NbTa3O6 [P-1] by HSE06 → computed band gap 0.95 eV
Ba4SrO5 [I4/mmm] by HSE06 → computed smallest direct gap 3.42 eV, calculated density 5.83 g/cm3, decomposition energy ΔEd (compound minus competing phases) 18 meV atom⁻¹
AlIn3P4 [P-43m] by r2SCAN → atomic volume 24.3 A^3/atom
SnPtO4 [P-42_1m] by HSE06 → computed smallest direct gap 2.45 eV
ScTe [Fm-3m], (100) surface by r2SCAN → surface energy γ 0.27 J m⁻²
Al14Zn3Ta2Ge [R-3m] by r2SCAN → atomic volume 15.9 A^3/atom
Sc4TlKTe8 [C2/m] by PBEsol → atomic volume 33.2 A^3/atom
LiCo4GaO8 [P63mc] by r2SCAN+U → net spin moment 0.00 μB/atom
Cu3GeS4 [I-42m] by r2SCAN+rVV10 → shear modulus μ 34 GPa, Young's modulus of elasticity 90 GPa
GaPt2 [Fm-3m], spin-orbit: if heavy by the Boltzmann equation for a metal (on r2SCAN's electron-phonon coupling, with PBEsol's spin-orbit correction) → r2SCAN electron-phonon resistivity at 300 K, SOC-corrected where applicable 4.74 μΩ·cm, electrical resistivity due to phonon scattering at 300 K in the direction of highest conductivity (r²SCAN plus any spin-orbit coupling correction) 4.74 μΩ·cm, resistivity anisotropy ρ_max/ρ_min (r2SCAN, with any spin-orbit correction) 1.00, conduction-electron mean free path at 300 K calculated with r2SCAN plus any correction for spin-orbit interaction 25.7 nm, Drude relaxation time at 300 K 21.9 fs, ρ(300 K) for 8 nm × 8 nm wire (r2SCAN, SOC-corrected where applicable) 20.8 μΩ·cm
Ti3O4F [Cmcm] by PBEsol → atomic volume 11.8 A^3/atom
SnAs3 [Pnnm], temperature: 300 by r2SCAN → LTC in the direction of easiest heat flow at 300 K from the phonon Boltzmann equation at the r2SCAN level 17.46 W/(m K), directionally averaged lattice thermal conductivity κl at 300 K for a monoisotopic composition (Peierls–Boltzmann equation, r2SCAN) 7.52 W/(m K), fractional four-phonon contribution to the inverse lifetime of heat-carrying phonons at 300 K from Boltzmann transport theory at the r2SCAN level 9.0 %, thermal-conductivity-weighted median phonon mean free path at 300 K from r2SCAN BTE calculations 45.0 nm, κL along a at 300 K (BTE, r2SCAN) 1.64 W/(m K), lattice thermal cond. κ_latt ∥ b (T = 300 K, r2SCAN, Boltzmann eq.) 3.02 W/(m K)
Bi25FeO39 [P1] by r2SCAN+U → calculated density 9.12 g/cm3, decomposition energy ΔEd (compound minus competing phases) 5 meV atom⁻¹
Sc3Hf3Os4Ir2 [Pmm2] by phonons alone in r2SCAN, at 300 K → electron MFP at 300 K from r²SCAN 77.4 nm
Sn7ZnO8 [R3] by r2SCAN+rVV10 → shear modulus μ 16 GPa, Young's modulus of elasticity 41 GPa
ZrCs2Te3 [P2_1/c] by r2SCAN → shear modulus μ 4 GPa, Young's modulus of elasticity 12 GPa
Gd2Ti2O7 [Fd-3m] by r2SCAN → max. atomic moment 6.82 μB, saturation magnetization 0.00 T, min(E_non-FM) − EFM -3 meV per magnetic atom; vs measured: ordered moment = 6.7 μB (for Gd, give or take 0.1, the largest, on the ordered three quarters of sites, at 0.03 K, by neutron diffraction, on a powder)
Hf2O [Pnnm] by r2SCAN → incompressibility 183 GPa
Al3CsSi [Pnma] by r2SCAN → net spin moment 0.00 μB/atom
Ga4CdP4S [R3m], temperature: 300 by r2SCAN → LTC in the direction of easiest heat flow at 300 K from the phonon Boltzmann equation at the r2SCAN level 28.95 W/(m K), directionally averaged lattice thermal conductivity κl at 300 K for a monoisotopic composition (Peierls–Boltzmann equation, r2SCAN) 24.46 W/(m K), fractional four-phonon contribution to the inverse lifetime of heat-carrying phonons at 300 K from Boltzmann transport theory at the r2SCAN level 13.8 %, thermal-conductivity-weighted median phonon mean free path at 300 K from r2SCAN BTE calculations 144.8 nm, κL along a at 300 K (BTE, r2SCAN) 28.95 W/(m K), lattice thermal cond. κ_latt ∥ b (T = 300 K, r2SCAN, Boltzmann eq.) 28.95 W/(m K)
AlBe2LiS4 [I-4], temperature: 300, grain: 20 by Boltzmann equation in r2SCAN → average lattice thermal conductivity at 300 K from the Boltzmann transport equation with r2SCAN 37.97 W/(m K), lowest directional κL at 300 K (r2SCAN, phonon BTE) 35.27 W/(m K), κL,max/κL,min at 300 K (r2SCAN, BTE) 1.11, mean relative spectral width of the phonon modes at 300 K from Boltzmann transport theory at the r²SCAN level 0.54 %, proportion of κL due to wave-like phonon tunnelling at 300 K (Boltzmann equation, r2SCAN) 0.28 %, r2SCAN orientationally averaged lattice thermal conductivity κ_lat for 20 nm grains at 300 K 7.1 W/(m K)
Co3Si2P4 [P21/c], (102) surface by r2SCAN → vacuum work function 5.07 eV
Ga2Se5 [P2_12_12] by r2SCAN+rVV10 → net spin moment 0.00 μB/atom
ScAsSe [P4/nmm] by PBEsol → atomic volume 18.9 A^3/atom
Hf5Ca2O12 [P1], nonmagnetic calculation by HSE06 → computed band gap 6.27 eV
CuSbTeSe [R3m] by PBEsol → atomic volume 25.9 A^3/atom
MgY2La [R-3m] by r2SCAN → calculated density 4.43 g/cm3, decomposition energy ΔEd (compound minus competing phases) 102 meV atom⁻¹, cohesive energy 3.43 eV/atom, DOS at the Fermi level 0.90 per eV per atom
Ba5Sn6O15 [P-3m1] by an independent-particle absorption spectrum (r2SCAN+rVV10, shifted to HSE06's gap) → computed absorption onset relative to the band gap 0.06 eV, birefringence (λ = 589 nm) 0.025, 589 nm refractive index 2.16
SnCa2GeTe4 [Imma] by HSE06 → computed band gap 0.49 eV
K14TlY10Sc5S30 [C2/m] by r2SCAN → calculated density 3.14 g/cm3, decomposition energy ΔEd (compound minus competing phases) 8 meV atom⁻¹, cohesive energy 4.83 eV/atom
rhombohedral BaCeO3 [R-3c] by HSE06 → HSE06 maximum zone-center phonon frequency without the non-analytical term correction 708 cm⁻¹, integrated molar absorption coefficient of the strongest IR line at the HSE06 level 1600 km/mol per formula unit, volume-normalised total infrared band strength at the HSE06 level 73.60 km/mol per Å³, HSE06 IR intensity ratio I_max/ΣI 26 %, ν (strongest IR line, HSE06) 375 cm⁻¹
Ge3Te4S2(110) [Fdd2] by r2SCAN → surface energy γ 0.21 J m⁻²